First-principles data

Task: estimate the optB88-vdW result for a substitutional indium impurity at the germanium site (In_Ge) in ordered Ge0.2Si0.8C in #82 (1 in 4).
Answer: theoretical largest Eg near the Fermi energy 1.685 eV and theoretical gap between the highest occupied and lowest unoccupied levels 0.000 eV

Task: estimate the TPSS result for a substitutional bromine impurity at the selenium site (Br_Se) (site 3 of 4) in a sheet of Sb3GaSe4Te2 (1 in 8).
Answer: theoretical largest Eg near the Fermi energy 0.547 eV and theoretical gap between the highest occupied and lowest unoccupied levels 0.000 eV

Task: estimate the PBEsol result for a neutral vacant nitrogen site (Va_N) (next to 3 Al and 1 Ga) in AlGaInN3 in #156 (36-atom cell).
Answer: theoretical largest Eg near the Fermi energy 0.799 eV and theoretical gap between the highest occupied and lowest unoccupied levels 0.000 eV

Q: What does PBE+D3(BJ) give for β-BiI in C2/m?
A: The theoretical largest Eg near the Fermi energy is 0.601 eV and the theoretical gap between the highest occupied and lowest unoccupied levels is 0.601 eV.
Experimentally, it has a band gap of 0.09 eV (ARPES).

Q: What does PBE+D3 give for a neutral vacant indium site (Va_In) in wurtzite InP (36-atom cell) (remark: doubtful: the moment doesn't fit the electron count, so bands are partly filled on this k-mesh)?
A: The theoretical largest Eg near the Fermi energy is 0.450 eV and the theoretical gap between the highest occupied and lowest unoccupied levels is 0.000 eV.
As measured, InP (P63mc) has a band gap of 1.42 eV (nanostructure, 300 K, photoluminescence).

Task: estimate the PBEsol result for a neutral vacant sulfur site (Va_S) in a sheet of GaS (36-atom cell).
Answer: theoretical largest Eg near the Fermi energy 1.108 eV and theoretical gap between the highest occupied and lowest unoccupied levels 1.108 eV

Task: estimate the vdW-DF-C09 result for a substitutional vanadium impurity at the molybdenum site in MoWSSe3 in #156 (1 in 4).
Answer: theoretical largest Eg near the Fermi energy 0.547 eV and theoretical gap between the highest occupied and lowest unoccupied levels 0.000 eV

Task: estimate the HSE06@PBE result for neutral interstitial hydrogen (H_i) in cubic ZrO2 (24-atom cell).
Answer: theoretical largest Eg near the Fermi energy 2.938 eV, theoretical gap between the highest occupied and lowest unoccupied levels 2.938 eV, total magnetization of the cell 1 Bohr magnetons and maximum local spin moment 0.214 Bohr magnetons
Measurements on undoped ZrO2 (cubic fluorite, Fm-3m) find a band gap of 5.8 eV (indirect).

Q: What does PBEsol give for a neutral O vacancy (next to 2 Sc) in Ba2ScTaO6 in P4/mmm (30-atom cell) (remark: doubtful: the moment doesn't fit the electron count, so bands are partly filled on this k-mesh)?
A: The theoretical largest Eg near the Fermi energy is 1.816 eV and the theoretical gap between the highest occupied and lowest unoccupied levels is 0.000 eV.
In the lab, undoped Ba2ScTaO6 (Fm-3m) shows a band gap of 4.66 eV (powder, diffuse reflectance).

Q: What does PBEsol give for Cl substituting for S (next to 4 Cd) in Cd3ZnS2Se2 in R3m (12.5% Cl)?
A: The theoretical largest Eg near the Fermi energy is 0.587 eV and the theoretical gap between the highest occupied and lowest unoccupied levels is 0.000 eV.

Task: estimate the HSE03 result for SnCdO3 in #155.
Answer: theoretical largest Eg near the Fermi energy 1.784 eV and theoretical gap between the highest occupied and lowest unoccupied levels 1.784 eV
Measurements on SnCdO3 (Pnma) find an optical gap of 3.0 eV (at an unstated temperature).

Task: estimate the r2SCANh result for a neutral nitrogen interstitial (N_i) in InSc2N3 in #164 (under +3% of biaxial strain in the (0001) plane ({111} on the underlying cubic axes), 24-atom cell).
Answer: theoretical largest Eg near the Fermi energy 1.277 eV, theoretical gap between the highest occupied and lowest unoccupied levels 1.277 eV, total magnetization of the cell 1 Bohr magnetons and maximum local spin moment 0.193 Bohr magnetons

Q: What does AM05 give for ordered Ge0.25Si0.75 in #12?
A: The theoretical largest Eg near the Fermi energy is 0.446 eV and the theoretical gap between the highest occupied and lowest unoccupied levels is 0.446 eV.

Task: estimate the PBE0@PBE result for a neutral sulfur interstitial (S_i) in ordered W0.25Mo0.75S2 in #25 (24-atom cell) (remark: doubtful: the cells may differ in a second way, such as a distortion that only some of them made, so their differences needn't come from the stated change).
Answer: theoretical largest Eg near the Fermi energy 1.641 eV and theoretical gap between the highest occupied and lowest unoccupied levels 1.641 eV

Task: estimate the PBE result for a substitutional manganese impurity at the lithium site (Mn_Li) in LiHS in #26 (25% Mn).
Answer: theoretical largest Eg near the Fermi energy 0.401 eV and theoretical gap between the highest occupied and lowest unoccupied levels 0.065 eV

Task: estimate the HSE06@PBE result for a neutral W-on-Mo antisite (site 1 of 3) in WMo3Se6Te2 in P3m1 (36-atom cell).
Answer: theoretical largest Eg near the Fermi energy 0.859 eV and theoretical gap between the highest occupied and lowest unoccupied levels 0.859 eV